Computed values

| formula | space group | system | experiment | functional | remark | result |
|---|---|---|---|---|---|---|
| ordered Si<sub>0.4375</sub>Ge<sub>0.5625</sub> | P3m1 | +2.4% [0001] uniaxial strain | - | r2SCAN | - | a 3.908 Å; lattice parameter c 26.50 Å; ρ 4.028 g/cm³; average nearest-neighbour interatomic distance 2.411 Å; shortest Si nearest-neighbour distance 2.391 Å; maximum first-shell Si–neighbour separation r<sub>max</sub> 2.456 Å |
| Si5C3 | R3m | -1% uniaxial strain along [0001] | - | r2SCAN | - | a 3.175 Å; lattice parameter c 33.92 Å; ρ 2.968 g/cm³; average nearest-neighbour interatomic distance 1.882 Å; shortest C nearest-neighbour distance 1.629 Å; maximum first-shell C–neighbour separation r<sub>max</sub> 1.928 Å |
| Mg<sub>7</sub>S<sub>2</sub>Se<sub>3</sub>Te<sub>2</sub> | R3m | (0001) biaxial strain, ε = -1% | - | PBEsol | - | a 4.189 Å; lattice parameter c 73.57 Å; ρ 3.236 g/cm³; average nearest-neighbour interatomic distance 2.544 Å; shortest Mg nearest-neighbour distance 2.442 Å; maximum first-shell Mg–neighbour separation r<sub>max</sub> 2.774 Å |
| ordered GaP<sub>0.75</sub>Sb<sub>0.25</sub> | P3m1 | - | - | r2SCAN | - | a 3.961 Å; lattice parameter c 13.10 Å; ρ 4.604 g/cm³; average nearest-neighbour interatomic distance 2.394 Å |
| Hg3ZnTe4 | Amm2 | at 2 GPa | - | r2SCAN | - | a 4.498 Å; unit-cell edge length b 9.014 Å; lattice parameter c 12.72 Å; ρ 7.581 g/cm³; average nearest-neighbour interatomic distance 2.713 Å |
| GaIn<sub>2</sub>SeTe<sub>2</sub> | P-3m1 | (11-20) biaxial strain, ε = +3% | - | r2SCAN | - | a 4.305 Å; lattice parameter c 10.68 Å; ρ 6.309 g/cm³; average nearest-neighbour interatomic distance 2.978 Å; shortest In nearest-neighbour distance 2.956 Å; maximum first-shell In–neighbour separation r<sub>max</sub> 3.095 Å |
| Ca2Rh3Ni | R-3m | - | - | r2SCAN | - | a 5.308 Å; lattice parameter c 12.47 Å; ρ 7.329 g/cm³; average nearest-neighbour interatomic distance 2.725 Å; shortest Rh nearest-neighbour distance 2.582 Å; maximum first-shell Rh–neighbour separation r<sub>max</sub> 2.654 Å |
| antifluorite AsRh<sub>2</sub> | - | - | a = 5.675 Å (α, anti-CaF2 type (C1)) | r2SCAN | - | a 5.691 Å; ρ 10.12 g/cm³; average nearest-neighbour interatomic distance 2.464 Å |
| AgAlO<sub>2</sub> | P6<sub>3</sub>/mmc | - | a = 2.896, c = 12.219 Å (structure determination) | r2SCAN | - | a 2.879 Å; lattice parameter c 12.25 Å; ρ 6.299 g/cm³; average nearest-neighbour interatomic distance 1.965 Å; Ag–neighbour distance averaged over the 2 closest atoms 2.110 Å |
| CFKO<sub>3</sub>Sr | P-6m2 | (0001) biaxial strain, ε = -2% | unstrained CFKO3Sr (P-6m2): a = 5.26, c = 4.696 Å | r2SCAN | - | a 5.147 Å; lattice parameter c 4.750 Å; ρ 3.135 g/cm³; average nearest-neighbour interatomic distance 1.833 Å; shortest K nearest-neighbour distance 2.909 Å; maximum first-shell K–neighbour separation r<sub>max</sub> 2.972 Å |
| Au<sub>2</sub>Nb | P6/mmm | - | a = 4.61, c = 2.72 Å (diffraction) | r2SCAN | - | a 4.661 Å; lattice parameter c 2.747 Å; ρ 15.64 g/cm³; average nearest-neighbour interatomic distance 2.710 Å |
| AuGa<sub>2</sub>Mg<sub>4</sub>Pt<sub>3</sub> | C2 | - | - | r2SCAN | - | a 8.865 Å; unit-cell edge length b 5.482 Å; lattice parameter c 8.274 Å; ρ 9.545 g/cm³; average nearest-neighbour interatomic distance 2.601 Å; β (conventional cell) 118.2 degrees |
| MoS<sub>4</sub>Te<sub>4</sub>W<sub>3</sub> | P3m1 | (0001) biaxial strain, ε = -1% | - | r²SCAN+D3(BJ) | - | a 3.305 Å; lattice parameter c 26.74 Å; ρ 8.441 g/cm³; average nearest-neighbour interatomic distance 2.537 Å; shortest S nearest-neighbour distance 2.415 Å; maximum first-shell S–neighbour separation r<sub>max</sub> 2.438 Å |
| ZrTi5N6 | P-3m1 | - | - | r2SCAN | - | a 3.036 Å; lattice parameter c 14.88 Å; ρ 5.793 g/cm³; average nearest-neighbour interatomic distance 2.135 Å |
| In | Cmcm | - | - | PBEsol | doubtful: the k-mesh, or the interpolation on it, may be too coarse | a 3.535 Å; unit-cell edge length b 5.522 Å; lattice parameter c 5.280 Å |
| AlAs<sub>2</sub>In<sub>6</sub>P<sub>5</sub> | R3m | - | - | r2SCAN | - | a 4.174 Å; lattice parameter c 71.56 Å; ρ 4.709 g/cm³; average nearest-neighbour interatomic distance 2.528 Å |